Relaxed structures from a DFT study of interstitial W in MoO3 (Pnma)

They can include metastable forms and reference structures, such as a clean host or a free molecule. Learned potentials proposed many of the starting structures, and made any amorphous part.

A periodic cell (Mo64O192W, charge +5, atomic moments summing to 0.9 μB), relaxed in r2SCAN+rVV10:
257
Lattice="0 0 -15.6142 13.7642 0 -7.8071 0 -14.7136 -7.8071" pbc="T T T"
Mo 12.163 -11.955 -27.595
O 10.511 -11.954 -27.477
O 8.096 -13.785 -27.392
O 12.786 -13.825 -27.322
O 12.787 -10.085 -27.317
Mo 8.351 -13.797 -25.67
Mo 8.35 -10.113 -25.668
O 10.008 -13.81 -25.527
O 12.48 -11.956 -25.489
O 10.007 -10.1 -25.523
O 12.493 -8.271 -25.479
O 7.794 -11.955 -25.37
O 5.947 -13.762 -25.335
Mo 12.287 -11.955 -23.734
Mo 12.294 -8.256 -23.737
Mo 12.305 -4.585 -23.735
O 10.634 -11.956 -23.553
O 10.64 -8.248 -23.559
O 10.649 -4.588 -23.573
O 8.159 -13.783 -23.46
O 12.835 -13.791 -23.458
O 8.157 -10.126 -23.459
O 12.833 -10.119 -23.461
O 8.097 -6.429 -23.487
O 5.749 -11.955 -23.426
O 12.841 -6.439 -23.44
O 12.842 -2.754 -23.413
O 3.071 -13.783 -23.256
Mo 1.411 -13.8 -23.105
Mo 8.358 -6.388 -21.769
Mo 8.325 -2.743 -21.779
Mo 8.435 -13.867 -21.744
Mo 5.778 -11.954 -21.712
Mo 8.437 -10.042 -21.743
O 10.088 -13.828 -21.611
O 12.52 -11.953 -21.572
O 10.091 -10.079 -21.615
O 12.53 -8.295 -21.565
O 10.012 -6.386 -21.633
O 9.978 -2.771 -21.625
O 6.038 -13.783 -21.465
O 7.788 -11.954 -21.47
O 6.026 -10.129 -21.463
O 7.857 -8.259 -21.454
O 5.951 -6.433 -21.455
O 7.778 -4.576 -21.461
O 12.521 -4.628 -21.55
O 12.469 -0.943 -21.516
O 1.182 -13.792 -21.362
O 3.939 -11.967 -21.41
O 1.171 -10.117 -21.364
O 3.808 -8.3 -21.275
Mo 5.464 -8.237 -21.154
Mo 12.303 -11.955 -19.842
Mo 12.303 -8.296 -19.838
Mo 12.278 -4.665 -19.829
Mo 12.194 -1.046 -19.809
O 10.644 -11.953 -19.673
O 10.645 -8.265 -19.668
O 10.621 -4.647 -19.673
O 10.538 -1.006 -19.67
O 8.173 -13.778 -19.598
O 8.175 -10.132 -19.599
O 8.117 -6.417 -19.593
O 8.089 -2.734 -19.591
O 12.84 -13.785 -19.524
O 0.857 -11.956 -19.511
W 3.71 -11.958 -19.518
O 5.545 -11.957 -19.506
O 2.987 -10.309 -19.454
O 12.843 -10.125 -19.52
O 0.864 -8.221 -19.534
O 12.852 -6.472 -19.515
O 12.78 -2.812 -19.508
O 2.987 -13.606 -19.438
O 5.725 -8.321 -19.434
O 3.104 -6.393 -19.357
O 5.637 -4.588 -19.43
Mo 1.02 -13.852 -19.233
Mo 1.021 -10.059 -19.235
Mo 1.445 -6.373 -19.213
Mo 8.403 -13.851 -17.868
Mo 8.402 -10.058 -17.868
Mo 8.356 -6.396 -17.867
Mo 8.325 -2.748 -17.868
O 10.053 -13.813 -17.703
O 12.514 -11.957 -17.651
O 10.051 -10.098 -17.699
O 10.008 -6.399 -17.708
O 12.527 -4.627 -17.653
O 9.978 -2.775 -17.707
O 12.492 -0.923 -17.672
O 6.058 -13.77 -17.552
O 7.768 -11.955 -17.59
O 3.951 -11.949 -17.573
O 6.065 -10.138 -17.556
O 7.84 -8.268 -17.573
O 12.523 -8.292 -17.645
O 5.941 -6.443 -17.564
O 7.779 -4.587 -17.56
O 5.943 -2.748 -17.556
O 1.145 -13.818 -17.54
O 1.154 -10.096 -17.543
O 3.811 -8.35 -17.477
O 1.198 -6.431 -17.493
O 1.228 -2.739 -17.476
O 7.785 -0.903 -17.542
O 3.76 -4.579 -17.402
O 3.772 -0.925 -17.39
Mo 5.458 -8.257 -17.264
Mo 5.738 -11.955 -17.226
Mo 5.413 -4.593 -17.247
Mo 5.425 -0.938 -17.238
Mo 12.299 -11.955 -15.933
Mo 12.3 -8.278 -15.925
Mo 12.305 -4.612 -15.928
Mo 12.295 -0.94 -15.93
O 10.643 -8.264 -15.755
O 10.649 -4.61 -15.765
O 10.641 -0.946 -15.751
O 8.146 -13.77 -15.703
O 10.642 -11.957 -15.75
O 8.145 -10.139 -15.702
O 8.09 -6.447 -15.697
O 8.098 -2.767 -15.68
O 12.827 -13.789 -15.585
O 0.85 -11.955 -15.638
O 12.828 -10.121 -15.589
O 0.884 -8.295 -15.62
O 12.843 -6.443 -15.603
O 0.912 -4.602 -15.607
O 12.84 -2.757 -15.634
O 0.889 -0.915 -15.584
O 3.036 -13.745 -15.545
O 5.684 -11.952 -15.525
O 3.037 -10.165 -15.535
O 5.649 -8.312 -15.538
O 3.09 -6.47 -15.492
O 5.648 -4.601 -15.524
O 5.67 -0.887 -15.514
O 3.092 -2.745 -15.438
Mo 1.389 -13.79 -15.274
Mo 1.388 -10.12 -15.274
Mo 1.434 -6.445 -15.308
Mo 1.433 -2.767 -15.293
Mo 8.353 -13.793 -13.967
Mo 8.352 -10.116 -13.966
Mo 8.324 -6.452 -13.971
Mo 8.36 -2.808 -13.962
O 10.005 -13.808 -13.785
O 10.004 -10.101 -13.785
O 9.977 -6.425 -13.817
O 10.014 -2.814 -13.827
O 12.529 -0.905 -13.758
O 5.954 -13.757 -13.677
O 7.793 -11.955 -13.669
O 12.459 -11.953 -13.679
O 5.951 -10.153 -13.672
O 7.78 -8.298 -13.668
O 12.471 -8.257 -13.706
O 5.934 -6.46 -13.653
O 7.777 -4.62 -13.654
O 12.522 -4.567 -13.742
O 1.24 -13.774 -13.555
O 3.771 -11.959 -13.606
O 1.234 -10.135 -13.555
O 1.226 -6.46 -13.584
O 1.198 -2.776 -13.567
O 5.949 -2.76 -13.644
O 7.859 -0.938 -13.647
Mo 5.421 -11.955 -13.467
O 3.766 -8.308 -13.522
O 3.759 -4.617 -13.513
O 3.811 -0.884 -13.468
Mo 5.417 -8.278 -13.345
Mo 5.411 -4.619 -13.345
Mo 5.467 -0.955 -13.345
Mo 12.193 -8.152 -12
Mo 12.28 -4.532 -12.022
Mo 12.301 -0.901 -12.031
O 10.538 -8.191 -11.862
O 10.623 -4.55 -11.864
O 10.643 -0.935 -11.863
O 8.097 -10.125 -11.777
O 8.088 -6.462 -11.784
O 8.117 -2.778 -11.785
O 0.885 -11.955 -11.689
O 5.627 -11.958 -11.659
O 0.916 -8.301 -11.701
O 12.782 -6.387 -11.702
O 0.905 -4.629 -11.711
O 12.853 -2.725 -11.706
O 0.856 -0.976 -11.731
O 5.641 -8.332 -11.62
O 3.11 -6.466 -11.557
O 5.638 -4.609 -11.622
O 3.102 -2.794 -11.555
O 5.724 -0.871 -11.624
O 3.097 -13.74 -11.528
O 3.097 -10.17 -11.54
Mo 1.436 -13.782 -11.369
Mo 1.437 -10.127 -11.37
Mo 1.453 -6.468 -11.393
Mo 1.443 -2.822 -11.408
Mo 8.324 -6.448 -10.06
Mo 8.355 -2.799 -10.06
O 9.978 -6.422 -9.9
O 10.007 -2.797 -9.901
Mo 5.427 -11.955 -9.816
O 7.778 -4.61 -9.753
O 12.529 -4.573 -9.845
O 5.944 -2.753 -9.758
O 7.84 -0.927 -9.765
O 12.524 -0.903 -9.839
O 5.95 -10.148 -9.725
O 7.784 -8.292 -9.735
O 1.226 -6.456 -9.67
O 5.94 -6.449 -9.747
O 1.198 -2.764 -9.688
O 3.81 -0.855 -9.665
O 1.202 -13.785 -9.644
O 3.787 -11.952 -9.603
O 1.214 -10.125 -9.644
O 3.772 -8.279 -9.584
O 3.759 -4.61 -9.596
Mo 5.457 -0.941 -9.456
Mo 5.425 -8.26 -9.432
Mo 5.412 -4.603 -9.441
Mo 12.3 -0.919 -8.118
O 10.642 -0.932 -7.951
O 8.09 -2.748 -7.89
O 0.877 -11.955 -7.772
O 0.89 -8.281 -7.78
O 0.912 -4.595 -7.802
O 0.883 -0.903 -7.811
O 5.669 -8.312 -7.707
O 5.648 -4.593 -7.718
O 3.089 -2.725 -7.683
O 5.651 -0.886 -7.73
O 3.074 -10.129 -7.628
O 3.091 -6.453 -7.637
Mo 1.412 -10.11 -7.491
Mo 1.433 -6.43 -7.485
Mo 1.433 -2.752 -7.5
O 7.781 -0.898 -5.86
O 1.202 -6.421 -5.759
O 1.224 -2.737 -5.775
O 5.934 -2.735 -5.845
O 3.759 -4.577 -5.709
O 3.767 -0.884 -5.715
Mo 5.411 -4.575 -5.539
Mo 5.418 -0.916 -5.537
O 0.905 -4.566 -3.903
O 0.917 -0.895 -3.895
O 3.11 -2.729 -3.751
O 5.641 -0.861 -3.812
Mo 1.453 -2.727 -3.585

A periodic cell (Mo32O96W, charge +5, atomic moments summing to 0.9 μB), relaxed in r2SCAN+rVV10 with forces of up to 0.27 eV/Å left:
129
Lattice="0 7.3568 -7.8071 0 -7.3568 -7.8071 -13.7642 0 0" pbc="T T T"
Mo -5.373 0.875 -13.958
O -1.259 -0.907 -13.758
O -3.721 0.924 -13.807
O -5.918 -0.928 -13.645
O -12.599 0.879 -13.619
O -7.731 0.946 -13.641
O -9.957 -0.865 -13.536
Mo -8.308 -0.93 -13.349
Mo -1.469 -0.926 -12.021
Mo -1.461 2.76 -12.02
O -3.113 2.758 -11.873
O -3.121 -0.916 -11.845
O -5.624 0.946 -11.787
O -5.605 -2.768 -11.746
O -0.932 -2.755 -11.7
O -12.883 -0.91 -11.68
O -0.919 0.921 -11.712
O -12.89 2.759 -11.706
O -10.692 -2.749 -11.559
O -8.086 -0.914 -11.619
O -10.726 0.95 -11.61
O -8.106 2.761 -11.608
Mo -12.349 -2.752 -11.391
Mo -12.372 0.924 -11.341
Mo -5.373 0.944 -10.059
Mo -5.373 4.575 -10.059
Mo -8.02 -4.598 -9.993
Mo -5.337 -2.698 -10.031
O -3.686 -2.736 -9.886
O -3.721 0.959 -9.916
O -3.721 4.559 -9.916
O -6.006 -4.598 -9.752
O -1.24 -4.595 -9.767
O -1.279 -0.919 -9.798
O -5.967 2.759 -9.753
O -1.261 2.761 -9.834
O -9.877 -4.597 -9.688
O -12.566 -2.757 -9.651
O -7.771 -2.766 -9.749
O -5.911 -0.902 -9.748
O -7.794 0.939 -9.744
O -9.987 2.76 -9.677
O -7.793 4.579 -9.74
O -9.965 -0.92 -9.582
O -12.525 0.935 -9.618
O -12.525 4.584 -9.619
Mo -8.34 2.759 -9.538
Mo -8.31 -0.892 -9.446
Mo -1.556 -4.597 -8.07
Mo -1.566 -0.847 -8.09
Mo -1.528 2.76 -8.114
Mo -1.566 6.364 -8.09
O -3.208 -4.597 -7.975
O -3.22 -0.871 -7.963
O -3.181 2.76 -7.974
O -3.219 6.387 -7.962
O -5.616 -6.43 -7.878
O -5.616 -2.767 -7.879
O -5.624 0.934 -7.867
O -5.623 4.583 -7.869
O -0.898 -6.444 -7.79
O -12.688 -4.597 -7.776
W -10.104 -4.598 -7.806
O -8.282 -4.6 -7.798
O -0.897 -2.751 -7.787
O -12.819 -0.878 -7.815
O -0.976 0.927 -7.794
O -12.883 2.759 -7.786
O -0.975 4.591 -7.79
O -12.82 6.395 -7.814
O -10.725 -6.323 -7.718
O -10.725 -2.873 -7.716
O -8.059 -0.927 -7.719
O -8.135 2.757 -7.741
O -8.059 6.449 -7.72
O -10.638 0.998 -7.604
O -10.639 4.521 -7.604
Mo -12.647 -6.527 -7.506
Mo -12.646 -2.668 -7.505
Mo -12.297 0.976 -7.469
Mo -12.297 4.542 -7.469
Mo -5.373 -2.714 -6.151
Mo -5.377 0.94 -6.146
Mo -5.376 4.579 -6.147
O -1.223 -4.6 -5.962
O -3.72 -2.764 -6.001
O -1.26 -0.927 -5.951
O -3.725 0.956 -5.987
O -3.725 4.562 -5.987
O -9.854 -4.599 -5.86
O -6.021 -4.598 -5.873
Mo -8.343 2.759 -5.892
O -1.275 2.756 -5.939
O -7.732 -2.784 -5.837
O -12.599 -2.716 -5.811
O -5.917 -0.912 -5.838
O -12.568 0.92 -5.759
O -7.803 0.923 -5.824
O -5.97 2.76 -5.841
O -12.568 4.599 -5.758
O -7.804 4.595 -5.828
O -9.956 -0.971 -5.726
O -9.98 2.759 -5.691
Mo -8.064 -4.597 -5.499
Mo -8.307 -0.909 -5.541
Mo -1.469 -0.91 -4.214
Mo -1.464 2.76 -4.215
O -5.623 -2.786 -3.98
O -3.121 -0.921 -4.038
O -3.113 2.758 -4.001
O -0.919 -2.758 -3.908
O -12.883 -0.927 -3.873
O -5.605 0.929 -3.939
O -0.932 0.917 -3.889
O -12.87 2.759 -3.88
O -8.048 2.759 -3.899
O -10.727 -2.787 -3.803
O -8.085 -0.928 -3.811
O -10.692 0.911 -3.75
Mo -12.349 0.914 -3.583
Mo -12.373 -2.762 -3.534
Mo -5.337 0.86 -2.224
O -3.686 0.897 -2.079
O -1.279 -0.924 -1.991
O -5.911 -0.936 -1.941
O -7.772 0.927 -1.945
O -9.965 -0.92 -1.775
O -12.566 0.919 -1.843
Mo -8.311 -0.948 -1.64

A periodic cell (Mo64O192W, charge +5, atomic moments summing to 0.9 μB), relaxed in r2SCAN+rVV10 with forces of up to 0.20 eV/Å left:
257
Lattice="0 0 -15.6142 13.7642 0 -7.8071 0 -14.7136 -7.8071" pbc="T T T"
Mo 12.318 -11.955 -27.639
O 10.664 -11.954 -27.471
O 8.154 -13.778 -27.36
O 12.857 -13.789 -27.355
O 12.857 -10.121 -27.355
Mo 8.429 -13.865 -25.644
Mo 8.429 -10.045 -25.644
O 10.082 -13.819 -25.515
O 12.537 -11.955 -25.475
O 10.082 -10.091 -25.515
O 12.537 -8.296 -25.464
O 6.012 -13.78 -25.36
O 7.767 -11.955 -25.371
Mo 12.318 -11.955 -23.744
Mo 12.313 -8.297 -23.736
Mo 12.289 -4.66 -23.728
O 10.66 -11.955 -23.573
O 10.656 -8.278 -23.566
O 10.633 -4.645 -23.571
O 8.164 -13.773 -23.503
O 8.164 -10.137 -23.503
O 8.122 -6.423 -23.494
O 12.858 -13.783 -23.423
W 3.67 -11.957 -23.437
O 5.501 -11.957 -23.412
O 12.858 -10.126 -23.423
O 12.856 -6.472 -23.416
O 12.796 -2.804 -23.412
O 3.055 -13.669 -23.341
Mo 1.105 -13.875 -23.126
Mo 8.388 -13.841 -21.771
Mo 8.388 -10.069 -21.771
Mo 8.36 -6.404 -21.769
Mo 8.338 -2.748 -21.768
O 10.037 -13.797 -21.604
O 12.531 -11.955 -21.55
O 10.037 -10.112 -21.604
O 10.011 -6.415 -21.61
O 12.539 -4.625 -21.552
O 9.992 -2.768 -21.609
O 12.522 -0.914 -21.569
O 6.043 -13.769 -21.465
O 3.917 -11.957 -21.482
O 7.744 -11.955 -21.495
O 6.041 -10.141 -21.466
O 7.834 -8.275 -21.476
O 12.542 -8.296 -21.546
O 5.956 -6.441 -21.463
O 7.795 -4.587 -21.462
O 1.177 -13.838 -21.429
O 1.177 -10.073 -21.43
O 3.81 -8.323 -21.368
Mo 5.46 -8.254 -21.164
Mo 5.701 -11.955 -21.137
Mo 12.324 -11.955 -19.831
Mo 12.319 -8.282 -19.825
Mo 12.318 -4.614 -19.827
Mo 12.314 -0.938 -19.829
O 10.662 -8.276 -19.659
O 10.662 -4.613 -19.663
O 10.659 -0.937 -19.656
O 8.142 -13.768 -19.607
O 10.668 -11.955 -19.641
O 8.141 -10.142 -19.607
O 8.105 -6.452 -19.597
O 8.111 -2.765 -19.581
O 12.854 -13.787 -19.488
O 0.881 -11.955 -19.543
O 12.854 -10.122 -19.488
O 0.898 -8.29 -19.512
O 12.855 -6.445 -19.501
O 12.85 -2.757 -19.533
O 3.058 -13.757 -19.434
O 5.667 -11.955 -19.434
O 3.058 -10.153 -19.435
O 5.661 -8.313 -19.441
O 3.103 -6.463 -19.387
O 5.664 -4.601 -19.424
Mo 1.409 -13.793 -19.172
Mo 1.409 -10.117 -19.172
Mo 1.447 -6.441 -19.205
Mo 8.359 -13.792 -17.872
Mo 8.358 -10.118 -17.871
Mo 8.339 -6.456 -17.871
Mo 8.368 -2.807 -17.862
O 10.01 -13.802 -17.696
O 10.01 -10.108 -17.696
O 9.992 -6.439 -17.712
O 10.021 -2.8 -17.722
O 12.537 -0.9 -17.656
O 5.961 -13.757 -17.577
O 7.794 -11.955 -17.573
O 12.511 -11.955 -17.574
O 5.96 -10.153 -17.576
O 7.791 -8.301 -17.567
O 12.502 -8.269 -17.606
O 5.951 -6.463 -17.555
O 7.798 -4.621 -17.555
O 12.533 -4.569 -17.64
O 1.248 -13.772 -17.454
O 3.777 -11.956 -17.508
O 1.249 -10.137 -17.455
O 1.237 -6.456 -17.481
O 1.22 -2.781 -17.465
O 5.967 -2.766 -17.549
O 7.856 -0.934 -17.55
Mo 5.427 -11.955 -17.372
O 3.777 -8.304 -17.422
O 3.773 -4.62 -17.413
O 3.811 -0.917 -17.378
Mo 5.429 -8.279 -17.246
Mo 5.426 -4.624 -17.246
Mo 5.467 -0.965 -17.248
Mo 12.2 -11.955 -15.876
Mo 12.238 -8.171 -15.897
Mo 12.291 -4.537 -15.92
Mo 12.313 -0.899 -15.929
O 10.548 -11.955 -15.775
O 10.583 -8.224 -15.755
O 10.634 -4.552 -15.763
O 10.656 -0.919 -15.759
O 8.11 -13.779 -15.68
O 8.109 -10.13 -15.68
O 8.102 -6.465 -15.685
O 8.123 -2.773 -15.687
O 12.86 -13.803 -15.605
O 0.898 -11.955 -15.587
O 5.629 -11.956 -15.563
O 12.86 -10.107 -15.605
O 0.925 -8.301 -15.604
O 12.797 -6.393 -15.604
O 0.912 -4.634 -15.609
O 12.857 -2.725 -15.608
O 0.892 -0.985 -15.631
O 5.654 -8.333 -15.521
O 3.119 -6.466 -15.457
O 5.654 -4.61 -15.523
O 5.721 -0.883 -15.528
O 3.109 -13.745 -15.439
O 3.109 -10.164 -15.44
O 3.124 -2.812 -15.447
Mo 1.449 -13.782 -15.27
Mo 1.449 -10.127 -15.27
Mo 1.462 -6.473 -15.291
Mo 1.465 -2.836 -15.305
Mo 8.358 -13.794 -13.957
Mo 8.357 -10.116 -13.956
Mo 8.337 -6.449 -13.961
Mo 8.36 -2.792 -13.962
O 10.015 -13.798 -13.808
O 12.534 -11.955 -13.782
O 10.014 -10.112 -13.807
O 12.522 -8.283 -13.761
O 9.991 -6.429 -13.802
O 10.012 -2.781 -13.804
Mo 5.43 -11.955 -13.72
O 7.794 -11.955 -13.655
O 7.796 -4.609 -13.655
O 12.54 -4.571 -13.744
O 5.957 -2.754 -13.656
O 7.835 -0.921 -13.669
O 12.543 -0.9 -13.738
O 5.955 -13.761 -13.625
O 5.953 -10.149 -13.626
O 7.796 -8.296 -13.636
O 1.236 -6.458 -13.568
O 5.958 -6.449 -13.648
O 1.213 -2.768 -13.587
O 3.811 -0.872 -13.557
O 1.224 -13.788 -13.546
O 3.789 -11.956 -13.513
O 1.224 -10.121 -13.546
O 3.782 -8.27 -13.49
O 3.774 -4.614 -13.494
Mo 5.46 -0.942 -13.356
Mo 5.435 -8.259 -13.334
Mo 5.428 -4.604 -13.34
Mo 12.313 -8.258 -12.021
Mo 12.317 -4.582 -12.02
Mo 12.319 -0.914 -12.018
O 10.662 -4.584 -11.857
O 10.662 -0.921 -11.853
O 10.659 -8.259 -11.849
O 8.11 -6.43 -11.774
O 8.106 -2.744 -11.79
O 0.906 -11.955 -11.676
O 5.729 -11.956 -11.707
O 8.153 -10.132 -11.746
O 0.91 -8.28 -11.677
O 12.85 -6.439 -11.726
O 0.921 -4.595 -11.702
O 12.854 -2.751 -11.694
O 0.898 -0.906 -11.704
O 5.677 -8.311 -11.609
O 5.664 -4.594 -11.618
O 3.103 -2.732 -11.579
O 5.663 -0.884 -11.632
O 3.097 -13.791 -11.543
O 3.098 -10.123 -11.543
O 3.107 -6.446 -11.54
Mo 1.436 -13.801 -11.392
Mo 1.437 -10.109 -11.392
Mo 1.449 -6.429 -11.384
Mo 1.447 -2.754 -11.397
Mo 8.366 -6.389 -10.055
Mo 8.339 -2.74 -10.064
Mo 5.761 -11.956 -9.993
O 10.02 -6.397 -9.915
O 9.992 -2.757 -9.905
O 12.531 -4.627 -9.834
O 7.792 -0.895 -9.76
O 12.502 -0.927 -9.8
O 1.209 -13.793 -9.65
O 3.905 -11.958 -9.7
O 1.209 -10.116 -9.65
O 6.01 -10.131 -9.746
O 7.854 -8.262 -9.743
O 1.222 -6.415 -9.658
O 5.966 -6.43 -9.743
O 7.797 -4.575 -9.748
O 1.237 -2.739 -9.673
O 5.951 -2.734 -9.748
O 3.809 -8.278 -9.572
O 3.773 -4.573 -9.608
O 3.778 -0.892 -9.614
Mo 5.465 -8.232 -9.442
Mo 5.426 -4.572 -9.439
Mo 5.429 -0.917 -9.438
Mo 12.238 -1.025 -8.091
O 10.582 -0.972 -7.95
O 8.102 -2.732 -7.877
O 1.083 -11.956 -7.774
O 0.894 -8.21 -7.822
O 0.913 -4.561 -7.801
O 0.925 -0.894 -7.796
O 3.055 -10.244 -7.728
O 5.72 -8.313 -7.722
O 5.653 -4.587 -7.716
O 5.655 -0.863 -7.713
O 3.125 -6.38 -7.639
O 3.119 -2.729 -7.649
Mo 1.106 -10.036 -7.512
Mo 1.467 -6.36 -7.497
Mo 1.462 -2.722 -7.483
O 1.214 -6.427 -5.779
O 1.236 -2.737 -5.76
O 5.959 -2.747 -5.841
O 7.797 -0.901 -5.828
O 3.774 -4.577 -5.687
O 3.783 -0.927 -5.682
Mo 5.428 -4.591 -5.532
Mo 5.436 -0.937 -5.525
O 0.92 -4.601 -3.894
O 0.909 -0.916 -3.869
O 5.678 -0.886 -3.801
O 3.107 -2.75 -3.729
Mo 1.449 -2.767 -3.577

A periodic cell (Mo32O96W, charge +6), relaxed in HSE06 with forces of up to 0.22 eV/Å left:
129
Lattice="0 7.3568 -7.8071 0 -7.3568 -7.8071 -13.7642 0 0" pbc="T T T"
Mo -5.448 0.877 -13.969
O -1.227 -0.887 -13.759
O -3.814 0.936 -13.805
O -5.976 -0.93 -13.651
O -12.588 0.865 -13.633
O -7.782 0.942 -13.647
O -9.934 -0.879 -13.524
Mo -8.304 -0.921 -13.32
Mo -1.426 -0.926 -12.036
Mo -1.415 2.759 -12.037
O -3.05 2.758 -11.886
O -3.059 -0.912 -11.845
O -5.665 0.947 -11.785
O -5.652 -2.773 -11.731
O -0.911 -2.754 -11.717
O -12.893 -0.911 -11.664
O -0.891 0.921 -11.712
O -12.897 2.759 -11.684
O -8.161 2.76 -11.652
O -10.744 -2.746 -11.564
O -8.103 -0.926 -11.619
O -10.78 0.948 -11.612
Mo -12.381 -2.755 -11.367
Mo -12.403 0.922 -11.312
Mo -5.422 0.943 -10.076
Mo -5.422 4.574 -10.076
Mo -5.398 -2.697 -10.033
Mo -8.059 -4.597 -9.939
O -3.764 -2.74 -9.887
O -3.788 0.948 -9.921
O -3.788 4.569 -9.923
O -5.964 -0.901 -9.754
O -1.255 -0.94 -9.778
O -7.807 0.953 -9.763
O -6.003 2.759 -9.765
O -1.26 2.759 -9.825
O -7.807 4.564 -9.761
O -9.931 -4.598 -9.662
O -6.075 -4.598 -9.739
O -1.217 -4.597 -9.749
O -7.819 -2.774 -9.719
O -9.943 2.759 -9.685
O -12.566 -2.759 -9.645
O -9.936 -0.893 -9.582
O -12.522 0.93 -9.602
O -12.523 4.588 -9.601
Mo -8.315 2.759 -9.514
Mo -8.301 -0.883 -9.418
Mo -1.512 -4.598 -8.068
Mo -1.524 -0.857 -8.088
Mo -1.512 2.759 -8.124
Mo -1.525 6.374 -8.087
O -3.145 -4.597 -7.967
O -3.159 -0.904 -7.957
O -3.148 2.759 -7.976
O -3.16 6.419 -7.957
O -5.667 -6.434 -7.873
O -5.665 -2.762 -7.874
O -5.651 0.936 -7.86
O -5.65 4.582 -7.86
O -0.783 -6.41 -7.794
O -12.4 -4.598 -7.762
W -10.232 -4.598 -7.831
O -8.395 -4.599 -7.807
O -0.783 -2.786 -7.793
O -12.781 -0.879 -7.799
O -0.963 0.917 -7.803
O -12.902 2.758 -7.782
O -0.963 4.6 -7.801
O -12.779 6.396 -7.797
O -10.708 -6.389 -7.726
O -10.708 -2.807 -7.727
O -8.077 -0.889 -7.715
O -8.139 2.757 -7.731
O -8.077 6.408 -7.716
O -10.666 1.028 -7.592
O -10.665 4.487 -7.594
Mo -12.569 -6.582 -7.499
Mo -12.567 -2.615 -7.498
Mo -12.307 1.003 -7.455
Mo -12.307 4.513 -7.455
Mo -5.448 -2.717 -6.162
Mo -5.419 0.938 -6.155
Mo -5.42 4.58 -6.155
O -1.172 -4.598 -5.964
O -3.814 -2.776 -5.996
O -1.227 -0.951 -5.952
O -3.786 0.941 -5.984
O -3.787 4.576 -5.982
O -9.901 -4.597 -5.909
O -6.107 -4.598 -5.891
Mo -8.317 2.759 -5.865
O -1.267 2.758 -5.945
O -7.781 -2.781 -5.841
O -12.587 -2.703 -5.826
O -5.975 -0.909 -5.844
O -12.571 0.921 -5.767
O -7.821 0.953 -5.8
O -5.998 2.759 -5.841
O -12.569 4.595 -5.767
O -7.821 4.564 -5.801
O -9.934 -0.961 -5.716
O -9.941 2.759 -5.673
Mo -8.13 -4.598 -5.528
Mo -8.303 -0.919 -5.513
Mo -1.426 -0.913 -4.229
Mo -1.43 2.759 -4.236
O -5.667 -2.787 -3.978
O -3.059 -0.925 -4.037
O -3.058 2.759 -3.998
O -0.891 -2.76 -3.906
O -12.894 -0.928 -3.856
O -5.65 0.934 -3.924
O -0.91 0.915 -3.909
O -12.885 2.759 -3.871
O -10.78 -2.786 -3.803
O -8.102 -0.915 -3.811
O -10.745 0.907 -3.757
O -8.092 2.76 -3.84
Mo -12.382 0.916 -3.559
Mo -12.403 -2.761 -3.504
Mo -5.398 0.858 -2.226
O -3.765 0.901 -2.077
O -1.255 -0.9 -1.969
O -5.964 -0.939 -1.947
O -7.818 0.935 -1.913
O -9.936 -0.945 -1.775
O -12.565 0.92 -1.837
Mo -8.301 -0.954 -1.611
